Compound  Space group  Case  measured  Theory  Remark  Result
WC-type VN  P6̄m2  -  VN (Fm-3m): formation enthalpy = -52 kcal/mol (298 K)  PBEsol  -  energy of formation -1.41 eV per atom
TiMoN₂  Pmm2  -  -  PET-MAD-S 1.6 (machine-learned potential)  -  volume 9.8 Å³ per atom
MgSnN₂  I4̄2d  -  -  PBEsol  doubtful  mean electronic relative permittivity 6.412; long-wavelength refractive index (mean over directions) 2.532
FeCo₂Si  Fm3̄m  (001) in-plane biaxial strain of +1%  -  WC  doubtful  density of states within about 0.2 eV of the Fermi level 0.908 states/eV per atom; spin polarisation near the Fermi level -58.43 %
ε-Ag3Sn  Pmmn  -1.6% biaxial strain in the (001) plane  unstrained Ag3Sn (Pmmn): volume = 18.49 Å³/atom (diffraction)  PBEsol  -  volume 17.9 Å³ per atom
Ga3PSb2  Imm2  -1.2% biaxial strain in the (010) plane  -  PBEsol  -  calculated smallest direct gap 0.163 eV
LaYCr2O6  P4/mmm  -  -  SevenNet-0 (machine-learned potential)  not the ground state; without LO-TO splitting  top optical phonon 696 cm⁻¹
InSe  -  ultrathin sheet  -  PBE  -  mean electron mass 0.18 electron masses
TiWAl  Fmm2  -1.6% uniaxial deformation along [010]  -  PW91  -  volume 16.1 Å³ per atom
SiGe  R3̄m  +1% uniaxial deformation along [112̄0]  Si0.5Ge0.5 (diamond-type random alloy, Fd-3m): highest zone-centre phonon = 490 cm⁻¹ (film, 300 K, Raman scattering)  PBE  without LO-TO splitting  top optical phonon 458 cm⁻¹
rock-salt TiN  -  -  -  LDA  without LO-TO splitting  top optical phonon 553 cm⁻¹
α-Ti  -  uniaxial ε_[112̄0] = +4.5%, ε⊥ = 0  -  GFN1-xTB (tight binding)  -  energy relative to the unstrained cell 29.24 meV/atom; uniaxial stress, positive in tension 9.091 GPa